Computed values

- CaMg2Sb2 (P-3m1): PBEsol C33 69.13 GPa, C44 29.63 GPa, isotropic Poisson ratio (VRH) 0.235, longitudinal wave velocity of the polycrystalline aggregate 4.476 km/s, shear sound speed (polycrystalline) 2.633 km/s, Debye temperature ΘD from the average sound velocity 286.6 K; vs expt.: longitudinal speed of sound = 4.33 km/s (polycrystal), transverse speed of sound = 2.716 km/s (polycrystal)